{"formula": "Li2O", "sg": "Fm-3m", "case": "(311) surface, 12.6 Å film", "xc": "vdW-DF-cx", "surface energy [J/m²]": 1.69}
{"formula": "NaCl-type sodium hydride", "xc": "PBE+D3(BJ)", "theoretical energy gap [eV]": 3.88}
{"formula": "SrZn2N2", "sg": "P-3m1", "case": "(11-20) surface, 7.1 Å slab", "xc": "HSE06@PBE", "E_vac − E_CBM [eV]": 2.85}
{"formula": "2H beta-gallium(II) selenide", "case": "isolated sheet, 3 layers thick", "xc": "PBE+D3(BJ)", "E_vac − E_CBM [eV]": 4.01, "experiment": "GaSe (phase not stated): electron affinity = 3.35 eV"}
{"formula": "W2Se3Te", "sg": "Cm", "case": "V substituting for W (site 1 of 3), 1 in 8", "xc": "r2SCAN+rVV10", "substitution energy [eV]": -0.48}
{"formula": "4H-zinc sulphide", "case": "In replacing Zn (InZn) (site 1 of 2), substituted fraction x = 1/16", "xc": "DFT-LDA", "remark": "doubtful: it includes the strain energy of another functional's geometry", "substitution energy [eV]": 2.06}
{"formula": "clausthalite (lead(II) selenide)", "case": "(110) surface, 4.4 Å slab", "xc": "DFT (PBE)", "valence band maximum below the vacuum level [eV]": 4.80}
{"formula": "w-BN", "sg": "P63mc", "xc": "r2SCAN+D4", "theoretical largest gap near E_F [eV]": 5.722, "theoretical energy separation between the highest filled and lowest empty states [eV]": 5.722, "experiment": "BN (hexagonal, P63/mmc): band gap = 5.97 eV (single crystal)"}
{"formula": "SnSiO4", "sg": "Cmmm", "case": "(010) surface, 12.9 Å film", "xc": "HSE06@PBE", "theoretical energy gap [eV]": 3.25}
{"formula": "Ge2Sb2Te5", "sg": "Cm", "case": "(010) surface, 6.1 Å film", "xc": "HSE06 hybrid DFT", "theoretical minimum vertical band gap [eV]": 0.995, "experiment": "bulk Ge2Sb2Te5 (alloy, P-3m1): optical gap = 0.5 eV (optical absorption edge)"}
{"formula": "ordered Ta0.5Nb0.5W", "sg": "C2/c", "case": "(001) surface, 4.6 Å slab", "xc": "DFT (PBE)", "theoretical energy gap [eV]": 0.00}
{"formula": "ordered Ge1.5Si1.5N4", "sg": "R-3m", "case": "neutral Ge-on-Si antisite (GeSi) (4-fold site), supercell size: 28 atoms", "xc": "DFT (PBEsol)", "theoretical largest gap near E_F [eV]": 1.827, "theoretical energy separation between the highest filled and lowest empty states [eV]": 1.827}
{"formula": "ordered In0.5Al0.5Sb", "sg": "R3m", "case": "(11-20) surface, 11.2 Å slab", "xc": "HSE06@PBE", "theoretical energy gap [eV]": 1.04}
{"formula": "LiYAlSi2", "sg": "Imm2", "case": "neutral missing Li atom (VLi), supercell size: 35 atoms", "xc": "DFT (PBE)", "density of states N(E) averaged over approximately E_F ± 0.4 eV [states/eV per atom]": 0.485}
{"formula": "zinc aluminum selenide", "sg": "C2", "xc": "DFT (PBEsol)", "effective mass of electrons [m_0]": 0.18}
{"formula": "Sb3N5", "sg": "Cmcm", "case": "(001) surface, 10.4 Å film", "xc": "DFT (PBE)", "valence band maximum below the vacuum level [eV]": 5.62}
{"formula": "PbSnSe2", "case": "isolated sheet", "xc": "PW91", "remark": "doubtful", "E_vac − E_CBM [eV]": 3.01}
{"formula": "titanium monosilicide", "sg": "Cmmm", "case": "(010) surface, 8.2 Å slab", "xc": "DFT (PBEsol)", "surface energy [J/m²]": 1.40}
{"formula": "ordered Sn0.3Ge0.7", "sg": "Cm", "xc": "SevenNet-l3i5 (machine-learned potential)", "compression modulus [GPa]": 54}
{"formula": "quartz-type germania", "case": "(0001) surface, 5.7 Å slab", "xc": "RPBE", "remark": "doubtful: it includes the strain energy of another functional's geometry", "surface energy [J/m²]": 1.45}
{"formula": "aluminum diboride", "sg": "P6/mmm", "case": "Hg replacing Al (HgAl), substituted fraction x = 1/8", "xc": "DFT (PBEsol)", "substitution energy [eV]": 3.78}
{"formula": "MgSc2Ga2", "sg": "P4/mbm", "case": "(100) surface, 3.6 Å slab", "xc": "DFT (PBEsol)", "surface energy [J/m²]": 1.52}
{"formula": "ordered Mg0.2Zn0.8O", "sg": "Cm", "xc": "LAK", "theoretical largest gap near E_F [eV]": 1.828, "theoretical energy separation between the highest filled and lowest empty states [eV]": 1.828, "experiment": "Mg0.2Zn0.8O (wurtzite, P63mc): band gap = 3.58 eV (film, 300 K, UV-Vis transmittance and reflectance)"}
{"formula": "TiTaRu2", "sg": "Fm-3m", "case": "(110) surface, 4.4 Å slab", "xc": "DFT (PBEsol)", "surface energy [J/m²]": 2.43}
{"formula": "CoPt", "case": "(110) film, about 11 Å thick, with Si for the outermost Pt", "xc": "DFT (PBE)", "density of states N(E) averaged over approximately E_F ± 0.2 eV [states/eV per atom]": 1.352, "maximum atom-resolved spin moment [μB]": 1.840}
{"formula": "InSbSeTe2", "sg": "R3m", "case": "isolated sheet, 1 layer thick", "xc": "revPBE+D3(BJ)", "effective mass of electrons [m_0]": 0.30}
{"formula": "HgAlInS2Se2", "sg": "C2", "case": "Ga replacing Hg (GaHg), substituted fraction x = 1/5", "xc": "DFT (PBE)", "length of lattice vector a [Å]": 7.995, "lattice parameter b [Å]": 11.44, "lattice constant c [Å]": 5.682, "average bond length at the dopant site (4 nearest neighbors) [Å]": 2.435, "lattice volume change on a per-atom basis [%]": -0.105}
{"formula": "PtTe", "sg": "R-3m", "case": "(10-11) surface, 10.1 Å slab", "xc": "DFT (PBEsol)", "remark": "doubtful", "density of states N(E) averaged over approximately E_F ± 0.2 eV [states/eV per atom]": 0.526}
{"formula": "NbSi5C6", "sg": "P3m1", "case": "B replacing C (BC) (site 4 of 6), substituted fraction x = 1/24", "xc": "r2SCAN meta-GGA", "length of lattice vector a [Å]": 3.130, "lattice constant c [Å]": 15.69, "average bond length at the dopant site (4 nearest neighbors) [Å]": 1.930, "lattice volume change on a per-atom basis [%]": 0.951}
{"formula": "InSc2N3", "sg": "P-3m1", "case": "(10-10) surface, 8.4 Å slab", "xc": "DFT (PBE)", "valence band maximum below the vacuum level [eV]": 3.71}
{"formula": "NbWO4", "sg": "Cmmm", "xc": "PET-MAD-S 1.6 (machine-learned potential)", "remark": "without LO-TO splitting", "highest-frequency Γ mode without LO–TO splitting [cm^-1]": 713}
{"formula": "tetragonal zinc diphosphide", "case": "(001) surface, 9.2 Å slab", "xc": "DFT (PBEsol)", "theoretical energy gap [eV]": 1.37, "experiment": "ZnP2 (P43212): band gap = 2.22 eV (roughly, an indirect gap, at 4.2 K, by optical absorption, on a single crystal)"}